{"compound": "FeRu2LaO6", "space_group": "R3, #146", "system": "(0001)-plane biaxial strain: -1.2%", "method": "PBEsol", "remark": "doubtful", "volume [Å^3/atom]": 11}
{"compound": "B8 baria", "system": "(11-20)-plane biaxial strain: -0.8%", "method": "r2SCAN+rVV10", "volume [Å^3/atom]": 20}
{"compound": "iridium monosilicide", "space_group": "P2_1/c, #14", "method": "PBEsol", "volume [Å^3/atom]": 14, "experimental value": "IrSi (Pnma): volume = 13.99 Å³/atom (diffraction)"}
{"compound": "NiCoCr4B4", "space_group": "Pmmm, #47", "system": "(100)-plane biaxial strain: +1%", "method": "PBEsol", "volume [Å^3/atom]": 9}
{"compound": "CoAg6", "space_group": "R-3, #148", "method": "PBEsol", "volume [Å^3/atom]": 16}
{"compound": "Ru2CeAs2", "space_group": "I4/mmm, #139", "system": "(001)-plane biaxial strain: -1%", "method": "PET-OMat-S (machine-learned potential)", "volume [Å^3/atom]": 18}
{"compound": "TiWS2Se2", "space_group": "P3m1, #156", "method": "r2SCAN+rVV10", "volume [Å^3/atom]": 20}
{"compound": "Cu2Pt9Ti", "space_group": "I4/mmm, #139", "system": "I4/mmm ordered phase, 56% dissimilar pairs", "method": "r2SCAN", "volume [Å^3/atom]": 15}